Computed values

* Na2Li2PtO4 (C2/m): HISS calculated VBM–CBM gap 4.25 eV
* CdZn2STe2 (I-4m2), uniaxial strain ∥ [001]: -1.5%: GLLB-SC calculated VBM–CBM gap 1.58 eV
* rock-salt LiF, under biaxial strain of -1.6% in the (110) plane: r²SCAN volume per atom 7.7 Å³ per atom; vs observed: unstrained LiF (Fm-3m): volume 8.17 Å³/atom (diffraction)
* ordered ZnS0.25Se0.25Te0.5 (I-42m): Stillinger-Weber (force field) shear modulus (VRH average) 32.88 GPa, Young's modulus (Voigt–Reuss–Hill average) 87.02 GPa, elastic stiffness constant C11 121.9 GPa, elastic stiffness constant C12 73.35 GPa, elastic stiffness constant C13 62.68 GPa, elastic stiffness constant C33 103.7 GPa
* Ni3In (P63/mmc), uniaxial strain ∥ [1-100]: -2.4%: LDA magnetization M 0.12 μB/atom
* La3Au3BiSbPH3 (R3): GGA-PBEsol volume per atom 19.5 Å³ per atom
* BiInTe2 (R-3m): r²SCAN shear modulus (VRH average) 22.79 GPa, Young's modulus (Voigt–Reuss–Hill average) 55.53 GPa, elastic stiffness constant C11 68.17 GPa, elastic stiffness constant C12 15.61 GPa, elastic stiffness constant C13 22.57 GPa, elastic stiffness constant C33 42.27 GPa
* HgPbSSe (P63mc): r²SCAN m_e* 0.17 m0